First-principles data

With r2SCAN meta-GGA, we obtain for calcium pyroborate (P-1, triclinic) a ΔH_f of -3.1 eV per atom. As measured, Ca2B2O5 (α) has a formation enthalpy of -2722.9 kJ/mol (298 K). Calculations on Ca2MnSnO6 (P21/c, monoclinic) with r²SCAN+U yield a net magnetization of 0.3 μ_B/atom. Calculations on Lu2MnFeO6 (P21/c, monoclinic) with r2SCAN meta-GGA yield a volumetric mass density of 8.49 g/cm3 and a cohesive energy of 6.24 eV per atom. Calculations on Ge5As4 (C2/m) with r2SCAN meta-GGA yield a shear elastic modulus of 18 GPa and a tensile modulus of 43 GPa. With r²SCAN+rVV10, we obtain for KRaBi (F-43m, cubic) a ΔH_f of -0.8 eV per atom. With DFT (PBE), we obtain for GdCrS3 (Cmcm, orthorhombic) a volumetric mass density of 5.40 g/cm3, an energy above the lowest-energy combination of other phases of 22 meV per atom and a cohesive energy of 4.79 eV per atom. In experiments on GdCrS3 (monoclinic, P21/c), the density is 5.29 g/cm³ (X-ray density). With r²SCAN+U, we obtain for CuMnF6 (P-1, triclinic) a volumetric mass density of 4.18 g/cm3 and an energy above the lowest-energy combination of other phases of -47 meV per atom. Calculations on iron(III) bromide (R-3c, rhombohedral) with r²SCAN+U+rVV10 yield a maximum magnetic moment on an individual atom of 3.94 μB, a saturation magnetization of 0.00 T and an energy of the lowest non-ferromagnetic order relative to the ferromagnetic state of -127.8 meV per magnetic atom. In the lab, FeBr3 (R-3) shows an ordered moment of 4.9 μB (single crystal, for Fe, 4.8 K, single-crystal neutron diffraction). Calculations on octasulfur monoxide (Cmc21, orthorhombic) with revPBE+D3 yield a net magnetization of 0.0 μ_B/atom. With r²SCAN+U+rVV10, we obtain for potassium tetrachloromanganate(II) (Cmce, orthorhombic) an energy above the lowest-energy combination of other phases of 21 meV per atom. Calculations on TbNiGe2 (Cmcm, orthorhombic) with DFT (PBE) yield a shear elastic modulus of 42.4 GPa and a tensile modulus of 111 GPa. Calculations on GdPtIn (Pnma, orthorhombic) with r2SCAN meta-GGA yield a cell volume per atom of 22 Å3/atom. Calculations on Cs2LuAlO4 (P21) with r2SCAN meta-GGA yield a net magnetization of 0.0 μ_B/atom. Calculations on boron monosulfide (R-3m, rhombohedral) with HSE06 hybrid DFT yield a theoretical E_g^dir of 4.01 eV. Calculations on Rb2LiCuCl6 (Fm-3m, cubic) with r²SCAN+rVV10 yield a net magnetization of 0.0 μ_B/atom. With r2SCAN meta-GGA, we obtain for EuNi2Sb2 (I4/mmm) a cell volume per atom of 21 Å3/atom. With r2SCAN meta-GGA, we obtain for Al3Si3O3N5 (P-6) a volumetric mass density of 3.04 g/cm3, an energy above the lowest-energy combination of other phases of 126 meV per atom and a cohesive energy of 6.02 eV per atom. As measured, Al3Si3O3N5 (β, P63/m) has a density of 3.07 g/cm³ (calculated from lattice parameters). With PBE0, we obtain for Ba2ZnF6 (I4/mmm) a cell volume per atom of 15 Å3/atom. With r²SCAN+rVV10, we obtain for BaSnP (P4/nmm, tetragonal) a cell volume per atom of 32 Å3/atom. With r²SCAN+rVV10, we obtain for KCrVO6 (P-1, triclinic) a cell volume per atom of 14 Å3/atom. Calculations on Gd2NiSb2 (P63mc) with r2SCAN meta-GGA yield a net magnetization of 0.0 μ_B/atom. Calculations on LaCrOSe2 (C2/m, monoclinic) with r2SCAN meta-GGA yield a theoretical bandgap energy of 0.0 eV. Calculations on MnSi2O5 (C2/c) (bands: r2scan) with constrained RPA (on r²SCAN's bands without spin) yield an on-site Coulomb repulsion U in the frontier d bands from constrained RPA of 5.8 eV, a Hund's exchange J_H of the frontier d bands from constrained RPA of 0.55 eV, a cRPA U/W ratio of the frontier d bands of 2.59 and a ratio of the intersite electron-transfer energy cost to the hopping-induced orbital broadening of 13.90. With the learned potential PET-MAD, at its own relaxed structure and not DFT's, we obtain for RbGaO2 (Cmce) a mean atomic volume of the MLFF-optimized structure of 17.42 Å3/atom, an E_f (MLIP energies, MLIP-relaxed geometries) of -2.005 eV per atom and a machine-learned force field energy above the hull of competing phases at MLFF-optimised geometries of 7 meV per atom. Calculations on trirutile-type LiV2F6 with r²SCAN+U yield a maximum magnetic moment on an individual atom of 1.92 μB, a saturation magnetization of 0.58 T, an absolute value of the spin polarization at E_F of 100 % and an energy of the lowest non-ferromagnetic order relative to the ferromagnetic state of 13 meV per magnetic atom. Calculations on NbWS4 (Pm, monoclinic) with r²SCAN+rVV10 yield a ΔH_f of -1.1 eV per atom. Calculations on Cs2NaInH6 (R-3m, rhombohedral) (gap: G0W0, wavelength: 589, thickness: 500) with r²SCAN with independent particles and G0W0's gap, where absorption reaches 1 per μm (remark: by direct transitions alone, 1.32 eV above the indirect gap) yield a photon energy at which the absorption coefficient reaches 1 μm⁻¹ of 4.99 eV. With r2SCAN meta-GGA, we obtain for dibarium silicide (Pnma, orthorhombic) a ΔH_f of -0.4 eV per atom. As measured, it has a formation enthalpy of -107 kJ/mol (powder, Knudsen effusion vapour pressures). With r²SCAN+rVV10, we obtain for YB2C (Pbam, orthorhombic) a ΔH_f of -0.6 eV per atom. With HSE06 hybrid DFT, we obtain for Rb2TlLuF6 (P21, monoclinic) a theoretical E_g^dir of 6.16 eV. With r2SCAN meta-GGA, we obtain for Rb2K2Au9 (R-3m, rhombohedral) a volumetric mass density of 10.00 g/cm3, an energy above the lowest-energy combination of other phases of 52 meV per atom, a cohesive energy of 2.88 eV per atom and a D(E_F) of 0.21 per eV per atom. Calculations on RbYMnTe3 (Cmcm, orthorhombic) with r²SCAN+rVV10 yield a net magnetization of 0.0 μ_B/atom.